Calculated properties

Sr3Ga3Ge2TaO14 in P321, trigonal, biaxial ε∥ = +1%, (0001) plane by r²SCAN+D3(BJ) -> average volume per atom 13.6 A^3/atom
Ti3Ru2Pt in P4/mmm, tetragonal by DFT-PBEsol -> average volume per atom 14.5 A^3/atom
Ru3Al2B2 in Cmmm, orthorhombic by PET-MAD-S 1.6 (machine-learned potential) -> average volume per atom 11.1 A^3/atom
GeWS2Se2 in C2/m by r²SCAN+rVV10 -> average volume per atom 21.4 A^3/atom
Sr3In2O6 in I4/mmm, +0.75% biaxial strain in the (001) plane by MACE-MPA-0 (machine-learned potential) -> average volume per atom 16.5 A^3/atom
YCd2Al2 in I4/mmm by PET-MAD-S 1.6 (machine-learned potential) -> average volume per atom 21.7 A^3/atom
C6H12S2 in P-1, at 1.5 GPa by HSE06+D3 -> average volume per atom 9.0 A^3/atom
BeSe2 in Pnnm, orthorhombic, 2 GPa by PBE0 -> average volume per atom 17.1 A^3/atom
YGe3 in Cmcm by DFT (r2SCAN) -> average volume per atom 20.7 A^3/atom
TaAu2 in Immm, orthorhombic by hybrid DFT (HSE06) -> average volume per atom 17.1 A^3/atom
Sc3InN4 in C2/c by DFT-PBEsol -> average volume per atom 11.5 A^3/atom
Au6In in R-3 by DFT-PBEsol -> average volume per atom 17.7 A^3/atom
La4Au3Zn in Pmm2 by DFT (r2SCAN) -> average volume per atom 27.7 A^3/atom
AlSiO3 in P-31m, trigonal, [1-100] axis strained uniaxially by +2% by hybrid DFT (HSE06) -> average volume per atom 10.8 A^3/atom
Ta3Ni in Pm-3n, cubic by EAM (force field) -> average volume per atom 16.5 A^3/atom
Zn2PN3 in Cmce, orthorhombic by DFT (r2SCAN) -> average volume per atom 10.1 A^3/atom
Cs4CdAs2 in R-3m, rhombohedral by DFT (LDA) -> average volume per atom 43.5 A^3/atom
CdPb4S5 in I4/mmm, tetragonal, [100] axis strained uniaxially by -2% by DFT (r2SCAN) -> average volume per atom 25.5 A^3/atom
Pb2CdSnSe4 in R3m, rhombohedral by DFT-PBEsol -> average volume per atom 26.3 A^3/atom
Ca2Rh in Pnma, orthorhombic by optB88-vdW -> average volume per atom 24.8 A^3/atom
Li2TeCl6 in P-31m, +1.5% uniaxial strain along [1-100] by SevenNet-l3i5+D3(BJ) (machine-learned potential) -> average volume per atom 23.5 A^3/atom
LiInSi in F-43m, cubic by MACE-MPA-0 (machine-learned potential) -> average volume per atom 20.4 A^3/atom
Sr2OPo in P4/nmm, tetragonal by DFT-PBEsol -> average volume per atom 27.4 A^3/atom
Sb6SeS5 in P1, triclinic, 1 GPa by r²SCAN+D3(BJ) -> average volume per atom 26.2 A^3/atom
MgY2Ag in Amm2, orthorhombic by OFR2 -> average volume per atom 25.4 A^3/atom
Mg2Cu in P-3m1, trigonal by MS1 -> average volume per atom 18.5 A^3/atom; vs expt.: Mg2Cu (Fddd): volume 18.22 Å³/atom (diffraction)
B1 TlCl, biaxial ε∥ = -2%, (110) plane by GAM -> average volume per atom 35.5 A^3/atom; vs expt.: unstrained TlCl (Pm-3m): volume 29.68 Å³/atom (diffraction)
C2H8ClNOGe in P-1, triclinic, 4.5 GPa by r²SCAN+D3(BJ) -> average volume per atom 8.6 A^3/atom
R-Nb2O5 in C2/m, monoclinic by DFT-PBEsol -> average volume per atom 13.9 A^3/atom; vs expt.: volume 14.64 Å³/atom (diffraction)
La2CuSn6 in Amm2, orthorhombic, biaxial ε∥ = +2%, (001) plane by PET-OMAD-S (machine-learned potential) -> average volume per atom 26.8 A^3/atom
Pb2SnZnTe4 in P4/mmm, tetragonal by rSCAN -> average volume per atom 31.9 A^3/atom
Hf4MgN2Se in P-6m2, hexagonal by DFT-PBEsol -> average volume per atom 15.9 A^3/atom